First-principles data

PBE run on Ti₁₀CoHg₆ (P3̄1m) finished: average volume per atom = 18.3 A^3/atom
PBEsol+D3(BJ) run on B₂NP (Cm), +2.4% uniaxial deformation along [001] finished: average volume per atom = 9.5 A^3/atom
PBEsol run on rock-salt LaP, (001) in-plane biaxial strain of +2.4% finished: average volume per atom = 27.9 A^3/atom [expt.: unstrained LaP (Fm-3m): volume 27.34 Å³/atom (diffraction)]
PBE run on LiInS₂ (P3m1) finished: average volume per atom = 23.6 A^3/atom [expt.: LiInS2 (Pna21): volume 22.43 Å³/atom (diffraction)]
LDA run on CaZn₃O₄ (Amm2) finished: average volume per atom = 13.0 A^3/atom
WC run on cubic antiperovskite Cu₃PdN, (110) in-plane biaxial strain of -1.5% finished: average volume per atom = 11.1 A^3/atom
vdW-DF-cx run on c-ZrO₂ finished: average volume per atom = 11.0 A^3/atom [expt.: volume 10.99 Å³/atom (diffraction)]
PBE run on TlBiS₂ (R3̄m) finished: average volume per atom = 28.3 A^3/atom [expt.: volume 26.59 Å³/atom (295 K, diffraction)]
SevenNet-0 (machine-learned potential) run on NaVO₂ (C2/m) finished: average volume per atom = 11.1 A^3/atom
PBE run on Hf₂ZrC₃ (Cmmm) finished: average volume per atom = 12.7 A^3/atom
SevenNet-0 (machine-learned potential) run on HfTiN₂ (P4/mmm) finished: average volume per atom = 10.7 A^3/atom
r2SCAN run on Nb₂CTi (R3̄m) finished: average volume per atom = 15.1 A^3/atom
PBE run on GaAlN₂ (P3m1), P3m1 ordering, 17% unlike pairs finished: average volume per atom = 11.2 A^3/atom
WC run on ZnSiN2 (P3m1), +1% uniaxial strain along [0001] finished: average volume per atom = 10.5 A^3/atom
PBE run on cubic MnZrF₆ finished: average volume per atom = 17.9 A^3/atom
rigid-ion Morse (force field) run on Li₈GeO₆ (R3̄) finished: average volume per atom = 8.3 A^3/atom [expt.: Li8GeO6 (P63cm): volume 9.37 Å³/atom (diffraction)]
r2SCAN run on Ba₂ZrTiO₆ (Fm3̄m), under an applied pressure of 2.5 GPa finished: average volume per atom = 13.6 A^3/atom
PBE run on nitratine (NaNO3) (R-3c) finished: average volume per atom = 13.1 A^3/atom [expt.: volume 12.48 Å³/atom (293 K, diffraction)]
revPBE run on In₈P₃NAs₄ (R3m) finished: average volume per atom = 27.4 A^3/atom
PBE run on Mn2PtPd (P4/mmm) (remark: not the ground state) finished: average volume per atom = 15.2 A^3/atom
PBE run on MgGePBi (R3m), under an applied pressure of 2 GPa finished: average volume per atom = 25.1 A^3/atom
MACE-MPA-0 (machine-learned potential) run on rhombohedral BiFeO₃, +1% uniaxial deformation along [112̄0] (remark: not the ground state) finished: average volume per atom = 13.2 A^3/atom [expt.: unstrained BiFeO3 (R3c): volume 12.47 Å³/atom (295 K, diffraction)]
PBEsol run on ScTaGeO (P6̄m2) finished: average volume per atom = 14.2 A^3/atom
PBEsol run on RuRhAg2 (P4/mmm) finished: average volume per atom = 15.2 A^3/atom
vdW-DF-C09 run on HfZrO₃S (Pmm2) finished: average volume per atom = 14.6 A^3/atom
PBEsol run on MoReS₆ (P4/m) finished: average volume per atom = 20.2 A^3/atom
PET-OMat-S (machine-learned potential) run on InAlSb₂ (P4̄m2) finished: average volume per atom = 33.2 A^3/atom
PET-OMat-S (machine-learned potential) run on perovskite KMgF₃, -1.5% uniaxial deformation along [110] finished: average volume per atom = 13.2 A^3/atom [expt.: unstrained KMgF3 (Pm-3m): volume 12.67 Å³/atom (diffraction)]
RPBE run on Cd₂NF (R3̄m), +0.5% uniaxial deformation along [0001] finished: average volume per atom = 16.0 A^3/atom
GFN1-xTB (tight binding) run on Co2NiSi6 (I4/mmm), +2% biaxial strain in the (100) plane finished: average volume per atom = 14.2 A^3/atom
PBEsol run on Au4GaPb (R3), at 12 GPa finished: average volume per atom = 17.6 A^3/atom
r2SCAN run on La₂RhIn₈ (P4/mmm) finished: average volume per atom = 25.3 A^3/atom [expt.: volume 24.77 Å³/atom (293 K, diffraction)]